At the WC level, the (11-20) surface of BaCa2Br6 (P-31m) (3.7 Å film) shows a calculated band gap of 4.13 eV. At the N12 level, Zn substituting for Ag (5-fold site) in La2Ag3InAl4 (P-4m2) (1 in 12) (remark: doubtful: it includes the strain energy of another functional's geometry) shows a ΔE_sub of -0.29 eV. At the SOGGA level, Au incorporated on the Zn sublattice (Au_Zn) in Hf2PdZnGe2 (Pmc21) (substituted fraction x = 1/4) shows a N(E) within ~0.4 eV of EF of 0.467 states/eV per atom. At the HSEsol level, a (10-10)-oriented film of Li3LaAs2 (t ≈ 11 Å, outermost Li atoms replaced with Ag) shows a conduction band minimum below the vacuum level of 4.52 eV. At the r2SCAN+D3(BJ) level, Ga substituting for V in 1T-VS2 (P-3m1) (1 in 9) shows a N(E) within ~0.4 eV of EF of 0.482 states/eV per atom, a DOS spin polarization near EF of 71.59 %, a total spin moment per cell of 7.099 μ_B and a maximum local spin moment of 1.131 μ_B. According to OFR2, the neutral In vacancy (V_In) in InGaB2N4 (I-42m) (32-atom cell, μi = μi(pure element)) (remark: doubtful: it includes the strain energy of another functional's geometry) has an energy of formation of 3.13 eV. According to LAK, a (11-20)-oriented surface of KTlO2 (R-3m) (film thickness 3.4 Å) has a calculated band gap of 1.98 eV. At the r2SCAN+D4 level, the (10-10) surface of Cu5Al (P-62m) (3.8 Å film) shows a N(E) within ~0.2 eV of EF of 0.338 states/eV per atom. At the HSE06 level, Pb incorporated on the Sb sublattice (Pb_Sb) (4-fold site) in Ba2Cu4GeSb3 (C222) (substituted fraction x = 1/9) shows a ΔE_sub of 0.78 eV. At the HSE06 level, the (11-20) surface of MgGa (P-6m2) (4.7 Å film) (remark: doubtful) shows an electron work function of 3.95 eV. At the PBEsol+DMFT level, Hf2NbPd9 (P4/mmm) shows a largest paramagnetic-state d-shell local moment at long times of 0.695 μ_B and a maximum equal-time d-shell moment of 1.860 μ_B. According to HISS, S incorporated on the Se sublattice (S_Se) (4-fold site) in BaSe3 (Cmcm) (4.17% S doping) has a calculated largest spacing between adjacent energy levels near the Fermi level of 1.550 eV and a calculated energy of the lowest unoccupied state relative to the highest occupied state of 1.550 eV. When undoped BaSe3 (P-421m) is measured, the band gap is 1.6 eV (powder, optical absorption edge). At the MS-PBEl level, Ti incorporated on the Ca sublattice (Ti_Ca) (4-fold site) in Ca5Pd2 (P-1) (substituted fraction x = 1/20) shows a N(E) within ~0.4 eV of EF of 0.713 states/eV per atom. According to LDA, a (110)-oriented surface of In2GeTe (I-42d) (film thickness 6.8 Å) (remark: doubtful: it includes the strain energy of another functional's geometry) has a surface energy per unit area of 0.56 J/m2. At the HSE06 level, the neutral S vacancy (V_S) (next to 2 In and 1 Sc) in a sheet of ScInS3 (periodic cell with 20 atoms) (remark: doubtful) shows an E_vac − E_VBM of 6.76 eV. At the HSE06 level, a (100)-oriented surface of InGaAl3P5 (Imm2) (film thickness 7.8 Å) shows a calculated band gap of 1.93 eV. According to PBEsol, a (11-20)-oriented surface of PdAuSnBi (P3m1) (film thickness 8.6 Å) has a N(E) within ~0.2 eV of EF of 0.499 states/eV per atom. According to MACE-MPA-0 (machine-learned potential), Fe3AlGe (R-3m) has a lowest zone-centre optic mode frequency (negative when imaginary) of 103.2 cm^-1. At the HISS level, a 2D sheet of HfSSe (C2/m) (5-layer slab) shows a calculated lowest direct bandgap of 1.843 eV and a directionally averaged hole effective mass (harmonic mean) of 0.224 mₑ. At the rVV10 level, Hf substituting for V in V2NbMoS8 (Imm2) (1 in 4) shows a N(E) within ~0.4 eV of EF of 0.489 states/eV per atom, a DOS spin polarization near EF of 20.89 %, a total spin moment per cell of 3.113 μ_B and a maximum local spin moment of 0.893 μ_B. According to HSE06, the (010) surface of AgHgSI (P212121) (11.3 Å film) has a surface energy per unit area of 0.08 J/m2. At the r²SCAN level, the neutral Pd vacancy (V_Pd) (next to 2 Al, 2 Hf and 8 Pd) in HfPd6Al (P4/mmm) (32-atom cell, μi = μi(pure element)) shows an energy of formation of 1.86 eV. According to WC, Ru substituting for Fe in LiFeAl2O6 (C2/m) (1 in 5) (remark: not the ground state) has a total spin moment per cell of 14.99 μ_B and a maximum local spin moment of 2.339 μ_B. According to LDA, I substituting for Te in Sn4Sb3Te (Cmmm) (1 in 4) has a N(E) within ~0.4 eV of EF of 0.490 states/eV per atom.